Calculated properties

As measured, Te (P3121) has a shear modulus of 16 GPa (trigonal), a Young's modulus of 41.16 GPa (hexagonal), a C11 of 32.57 GPa (trigonal, single crystal, 298 K), a C12 of 8.45 GPa (single crystal), a C13 of 24.9 GPa (single crystal) and a C33 of 70.8 GPa (trigonal, single crystal, 298 K). When trigonal tellurium is calculated with PET-OMat-S (machine-learned potential) (remark: doubtful: it relaxed to a cell whose proportions differ from the given one's by over 8%), the VRH shear modulus G is 11.58 GPa, the E_Hill is 29.99 GPa, the c11 is 32.34 GPa, the c12 is 15.32 GPa, the c13 is 20.55 GPa and the c33 is 49.30 GPa.
When CSi9 in I-4m2 is calculated with PET-OMAD-S (machine-learned potential), the VRH shear modulus G is 57.77 GPa, the E_Hill is 145.6 GPa, the c11 is 184.8 GPa, the c12 is 48.35 GPa, the c13 is 68.52 GPa and the c33 is 170.9 GPa.
We ran PBEsol on CdZn2SeTe2 in P3m1, no. 156 and found that its VRH shear modulus G is 19.74 GPa, its E_Hill is 52.27 GPa, its c11 is 77.52 GPa, its c12 is 34.06 GPa, its c13 is 32.34 GPa and its c33 is 93.04 GPa.
When ordered Cd0.5Zn0.5SiO3 in C2/c, no. 15 is calculated with SevenNet-0 (machine-learned potential), the VRH shear modulus G is 39.96 GPa, the E_Hill is 102.8 GPa, the ν_VRH is 0.286, the longitudinal sound velocity v_l (polycrystalline) is 5.363 km/s, the speed of sound (shear waves, polycrystal) is 2.937 km/s and the Debye characteristic temperature from elastic data is 427.9 K.
When FeCoPtNi in Pmmm is calculated with EAM (force field), the VRH shear modulus G is 51.72 GPa and the E_Hill is 142.0 GPa.
When TaNbP2 in P-6 is calculated with PET-MAD-S 1.6 (machine-learned potential), the VRH shear modulus G is 50.68 GPa, the E_Hill is 135.5 GPa, the c11 is 175.1 GPa, the c12 is 124.6 GPa, the c13 is 100.7 GPa and the c33 is 251.9 GPa.
When ordered CdSe0.5Te0.5 in P3m1, no. 156 is calculated with Stillinger-Weber (force field), the VRH shear modulus G is 24.31 GPa, the E_Hill is 62.29 GPa, the c11 is 80.80 GPa, the c12 is 32.26 GPa, the c13 is 28.70 GPa and the c33 is 86.11 GPa.
We ran SevenNet-0 (machine-learned potential) on Ca3In2P4 in Pnnm, no. 58 and found that its VRH shear modulus G is 24.05 GPa and its E_Hill is 62.59 GPa.
When yttrium(III) fluoride in Pm-3m, no. 221 is calculated with r2SCAN+SOC, the VRH shear modulus G is 30.06 GPa, the E_Hill is 79.93 GPa, the c11 is 209.4 GPa, the c12 is 12.45 GPa, the c44 is 9.58 GPa and the ν_VRH is 0.329.
We ran PBEsol on ordered Cs0.5Rb0.5Cl0.5I0.5 in P4mm, no. 99 and found that its VRH shear modulus G is 4.74 GPa, its E_Hill is 12.30 GPa, its c11 is 20.27 GPa, its c12 is 13.11 GPa and its c13 is 4.42 GPa.
When Si (Fd-3m) is measured, the shear modulus is 67 GPa (polycrystal, 298 K), the Young's modulus is 169 GPa (diamond, 298 K, in the (111) plane), the C11 is 165.8 GPa (cubic, 298 K), the C12 is 64.4 GPa (diamond, single crystal, 298 K) and the C44 is 79.56 GPa (cubic, single crystal). When diamond cubic Si in Fd-3m is calculated with PBE, the VRH shear modulus G is 62.12 GPa, the E_Hill is 151.1 GPa, the c11 is 152.6 GPa, the c12 is 56.70 GPa and the c44 is 73.89 GPa.
We ran PET-OMAD-S (machine-learned potential) on Li2CdSiTe4 in I-4, no. 82 and found that its VRH shear modulus G is 11.11 GPa, its E_Hill is 29.32 GPa, its c11 is 36.52 GPa, its c12 is 19.60 GPa, its c13 is 23.52 GPa and its c33 is 37.16 GPa.